Simulation summary

r²SCAN predicts that the carbon interstitial in monteponite (CdO) has a binding energy of a single interstitial C atom of -4.52 eV, a V(host + one C atom) − V(host) of 27.8 Å³ and a C-induced change in net cell magnetic moment (one atom added) of 0.00 μB.
r²SCAN gives a (001) slab of Hf4N3 in C2/m a vacuum work function of 3.48 eV.
DD-RSH-CAM with spin-orbit coupling predicts that defect chalcopyrite Ga2ZnSe4 in I-4 has a calculated Eg^dir − Eg (DD-RSH-CAM) of 0.00 eV.
r²SCAN gives Pd2Ba2Ge in Fdd2 a theoretical density of 7.07 g/cm^3, an energy above the convex hull of competing phases of 20 meV/atom, a cohesive energy (E_coh) of 3.94 eV per atom and a density of states at the Fermi energy of 0.08 per eV per atom.
derived from HSE06, and from the study of self-trapping (r²SCAN+rVV10, with the carrier's self-interaction removed), with any spin-orbit correction gives alpha-ZnC2O4·2H2O a calculated Eg (incl. any SOC shift) − STH level depth of 1.94 eV.
HSE06 predicts that VSnO4 in Cmmm has a calculated minimum vertical gap between the valence and conduction bands of 2.90 eV, a theoretical density of 5.98 g/cm^3 and an energy above the convex hull of competing phases of 34 meV/atom.
DD-r²SCANH with spin-orbit coupling predicts that ZnIO4H in Cc has a lowest direct band-to-band transition energy minus band gap in DD-r2SCANH of 0.22 eV.
r²SCAN gives GaIn3Te4 in I-42m a calculated band gap Eg of 0.16 eV.
HSE06 gives NbAsO4 in Pnna a calculated band gap Eg of 3.71 eV.
HSE06 predicts that Zr6Bi7PrO24 in P1 (remark: without spin-orbit coupling) has a minimum vertical separation between the two lowest conduction bands near the CBM (HSE06, up to 5 eV) of 0.37 eV.
r²SCAN predicts that chalcopyrite ZnGeAs2 in I-42d has an atomic volume of 22.5 Å³ per atom. Measurements on ZnGeAs2 (I-42d) find a volume of 22.40 Å³/atom (diffraction).
r²SCAN gives AlRu4Ge3 in P4/mmm an elastic shear modulus of 65 GPa and a Young modulus of 179 GPa.
r²SCAN gives the (010) surface of Mn4FeGe in Cmmm an energy of hydrogen adsorption with the regularized-restored SCAN (r²SCAN) functional of -0.45 eV, an energy of nitrogen adsorption with the regularized-restored SCAN (r²SCAN) functional of -1.99 eV and a r²SCAN adsorption energy difference ΔE_H* − ΔE_N* of 1.545 eV.
r²SCAN, against HSE06's band edges gives nitrogen at the sulfur position in BeZnS2 in R3m an acceptor level position above Ev of 0.46 eV and a depth of the deepest CTL from the closest band edge of 0.46 eV.
HSE06 predicts that La5Si3O13 in P63/m has a calculated band gap Eg of 0.47 eV.
HSE06 predicts that In2SiS in I-42d has a calculated band gap Eg of 1.23 eV.
r²SCAN predicts that Al20LuGd11O48 in F222 (remark: the magnetic order is undecided) has a largest site-resolved magnetic moment of 6.87 μB, a volume magnetization μ0M of 0.09 T and an energy by which FM order is favored over the best competing order of -1 meV per magnetic atom.
r²SCAN predicts that Cu5Y3 in Cmcm has a magnetization M of 0.00 Bohr magnetons per atom.
r²SCAN gives a (001) slab of GaNbZr in I4/mmm a vacuum work function of 3.25 eV.
r²SCAN gives Ni7Fe5 in C2/m an elongation of the crystal's equilibrium form of 1.01, a flatness of the equilibrium crystal habit of 1.01, a weighted surface energy of the Wulff shape of 2.33 J m⁻², an E_f of a 5 nm nanoparticle of 0.139 eV per atom and a sphericity of the equilibrium crystal shape of 0.94.
r²SCAN predicts that ZnCa2O3 in Cmc21 has a K0 of 101 GPa.
the study of adsorption in HSE06 (starting from r²SCAN's structures) gives a (101) slab of Ti5GeSb2 in I4/mcm a hydrogen adsorption energy calculated with the HSE06 hybrid functional of -1.39 eV, a nitrogen adsorption energy calculated with the HSE06 hybrid functional of -3.45 eV and an E_ads(H) − E_ads(N) (HSE06) of 2.058 eV.
r²SCAN predicts that Hf3MgN4 in R-3m has an atomic volume of 11.4 Å³ per atom.
PBEsol predicts that Ba3CaZn2 in P4mm has a weighted surface energy of the Wulff shape of 0.41 J m⁻², a percentage of total facet area from the dominant form in the equilibrium morphology of 35 %, a flatness of the equilibrium crystal habit of 1.436, an elongation of the crystal's equilibrium form of 1, a sphericity of the equilibrium crystal shape of 0.89 and an E_f of a 5 nm nanoparticle of 0.016 eV per atom.
r²SCAN predicts that SnSi7 in P-43m has a K0 of 87 GPa.
r²SCAN+rVV10 gives the (111) surface of LiGa in Fd-3m a vacuum work function of 3.07 eV.
r²SCAN gives CaKP in P4/nmm a theoretical density of 1.95 g/cm^3, an energy above the convex hull of competing phases of -71 meV/atom and a cohesive energy (E_coh) of 3.08 eV per atom.
HSEsol predicts that pyrochlore Sn2Lu2O7 has a calculated band gap Eg of 4.53 eV.
r²SCAN+rVV10 predicts that IrBiS in P213 has an elastic shear modulus of 84 GPa and a Young modulus of 211 GPa.
r²SCAN predicts that a (10-11) slab of Ni15Fe2Ca2 in R-3m (remark: on (10−11), with the saddle 0.56 eV below the gas) has a dissociative adsorption barrier of gas-phase H2O (r2SCAN) of 0.00 eV.
HSEsol gives Rh8CrK7Rb16Cl48 in P1 (remark: the magnetic order is undecided) a largest site-resolved magnetic moment of 3.39 μB, a volume magnetization μ0M of 0.01 T and an energy by which FM order is favored over the best competing order of -3 meV per magnetic atom.
r²SCAN+U+rVV10 predicts that a (0001) slab of O1-NiO2 (no spin) has an E_surf of 0.20 J m⁻².